## Bi₄Ti₃O₁₂ (bismuth titanate) in C2/m, +1.6% biaxial strain parallel to (001), zero out-of-plane strain
GGA-PBE results
hole mass (harmonic mean over directions): 1.750 m_e
energy relative to the unstrained cell: 3.704 meV/atom
mean in-plane stress, positive in tension: 3.000 GPa

## LiNi2InF8 in I422
GGA-PBE results
net magnetic moment: 0.33 μB per atom

## GeSSe, sheet
WC results
remark: doubtful: the gap is so narrow that the bands may be crossed or inverted
calculated band gap: 0.10 eV

## Sr2TiRuO6 in P4/mmm, -2.25% biaxial strain in the (001) plane
GGA-PBEsol results
density of states within about 0.2 eV of the Fermi level: 0.305 states/eV per atom
energy relative to the unstrained cell: 17.39 meV/atom
mean in-plane stress, positive in tension: -10.81 GPa

## Sb2S3, sheet
GGA-PBE results
mean distance to the nearest neighbour: 2.518 Å
height between the outermost atoms: 6.655 Å
lattice constant a: 3.858 Å
lattice constant b: 9.328 Å
mean distance from the S site to its first shell of neighbours: 2.822 Å

## RbKPtI6 in F-43m, +1.5% uniaxial strain along [111]
GGA-PBEsol results
volume: 38.3 Å³ per atom

## NbHfGe₄ in F222, under biaxial strain of -3% in the (001) plane
GGA-PBE results
density of states within about 0.2 eV of the Fermi level: 0.296 states/eV per atom
energy relative to the unstrained cell: 25.01 meV/atom
mean in-plane stress, positive in tension: -8.360 GPa

## GaB₂Sb₃ in P3m1
MACE-MPA-0 (machine-learned potential) results
volume: 21.6 Å³ per atom

## TiHfCr₂N₄ in P2/m, strained +3.6% in shear between [100] and [010]
GGA-PBE results
mean distance to the nearest neighbour: 2.097 Å
shortest distance from Hf to its first shell of neighbours: 2.170 Å
longest distance from Hf to its first shell of neighbours: 2.204 Å

## Li2LaBiS4 in C2/m
vdW-DF results
mean electron effective mass: 0.50 electron masses

## MoWO₆ in P2₁/m, 4 GPa
GGA-PBEsol results
remark: doubtful: the gap is so narrow that the bands may be crossed or inverted
calculated smallest direct gap: 0.032 eV

## Ti₂CO₂ in I4̄m2, +2% [100] uniaxial strain
PET-MAD-S 1.6 (machine-learned potential) results
remark: without LO-TO splitting
highest zone-center phonon frequency: 744 cm⁻¹

## Bi₄AsO₄Br in C2/m, -3% [100] uniaxial strain
SevenNet-0 (machine-learned potential) results
volume: 19.4 Å³ per atom

## open-framework silicon (Si24), under biaxial strain of -2.25% in the (001) plane
GGA-PBE results
energy relative to the unstrained cell: 13.46 meV/atom
mean in-plane stress, positive in tension: -4.433 GPa

## Ru₃AgSi₂ in P6/mmm
GGA-PBE results
net magnetic moment: 0.38 μB per atom

## MoN (molybdenum mononitride) in P6₃/mmc
MS2 results
remark: doubtful: it includes the strain energy of another functional's geometry
energy relative to the P63mc structure: 16.84 meV/atom

## SiIn in I4̄m2
LDA results
density of states within about 0.2 eV of the Fermi level: 0.508 states/eV per atom
mean Fermi velocity: 10.14 10⁵ m/s

## NbTiC₂ in R3̄m, strained +5.4% in shear between [11̄00] and [112̄0]
r²SCAN results
mean distance to the nearest neighbour: 2.161 Å
shortest distance from C to its first shell of neighbours: 2.151 Å
longest distance from C to its first shell of neighbours: 2.250 Å

## Nb₃TaSe₈ in P2/m, under biaxial strain of +1% in the (100) plane
r²SCAN results
lattice constant a: 5.831 Å
lattice constant b: 3.526 Å
lattice constant c: 13.26 Å
density: 6.649 g/cm³
mean distance to the nearest neighbour: 2.565 Å
shortest distance from Nb to its first shell of neighbours: 2.564 Å

## TiWMoHfO₈ in Pmmm
GGA-PBE results
spin polarisation near the Fermi level: 33.67 %
largest spin moment on one atom: 1.422 μB

## GaAl3P2As2 in Pm, +2.4% uniaxial strain along [001]
GGA-PBEsol results
lattice constant a: 6.830 Å
lattice constant b: 3.910 Å
lattice constant c: 6.984 Å
density: 3.444 g/cm³
mean distance to the nearest neighbour: 2.403 Å
shortest distance from P to its first shell of neighbours: 2.391 Å

## H₂SeO₄ in P2₁2₁2₁, +1% [010] uniaxial strain
MACE-MPA-0+D3(BJ) (machine-learned potential) results
energy relative to the unstrained cell: 0.141 meV/atom
uniaxial stress, positive in tension: 0.375 GPa

## Y2ScAlN4 in R3m, +1.5% shear strain between [1-100] and [11-20]
GGA-PBEsol results
mean distance to the nearest neighbour: 2.255 Å
shortest distance from Al to its first shell of neighbours: 2.151 Å
longest distance from Al to its first shell of neighbours: 2.216 Å

## TaSr₂YO₆ in P4/mmm, 12 GPa
CHGNet 0.3.0 (machine-learned potential) results
volume: 14.0 Å³ per atom
measured: TaSr2YO6 (P21/c) at ambient pressure: volume 14.04 Å³/atom (293 K, diffraction)

## MgTe (magnesium telluride) in Fm3̄m, -1% [111] uniaxial strain
GW (G₀W₀@PBEsol) results
calculated smallest direct gap: 3.164 eV
measured: unstrained MgTe (F-43m): band gap 3.6 eV

## GaAl2N3 in P3m1, -0.75% biaxial strain in the (10-10) plane
GW (G₀W₀@PBE) results
calculated smallest direct gap: 4.492 eV
measured: GaAl2N3 (alloy, P63mc): band gap 4.87 eV (film, optical transmittance and reflectance)

## β-V2N in P-31m, -1% uniaxial strain along [11-20]
GFN1-xTB (tight binding) results
volume: 10.3 Å³ per atom

## MnCaSO₂ in P4/mmm, 4 GPa
GGA-PBE results
density of states within about 0.4 eV of the Fermi level: 0.264 states/eV per atom
largest spin moment on one atom: 2.514 μB

## TiSc₂PbO₆ in R32, 6 GPa
r²SCAN results
lattice constant a: 5.532 Å
lattice constant c: 13.87 Å
density: 5.976 g/cm³
mean distance to the nearest neighbour: 1.964 Å
shortest distance from O to its first shell of neighbours: 1.829 Å
longest distance from O to its first shell of neighbours: 1.994 Å

## YHg in Pm-3m
GGA-PBE results
volume: 25.9 Å³ per atom
measured: volume 24.96 Å³/atom (diffraction)

## Cu₉NiPt₂ in P4/mmm, under biaxial strain of -1% in the (110) plane
LDA results
volume: 11.5 Å³ per atom

## HfZrSnS6 in P3m1, +2% biaxial strain in the (0001) plane
PBE+D3(BJ) results
mean electron effective mass: 0.60 electron masses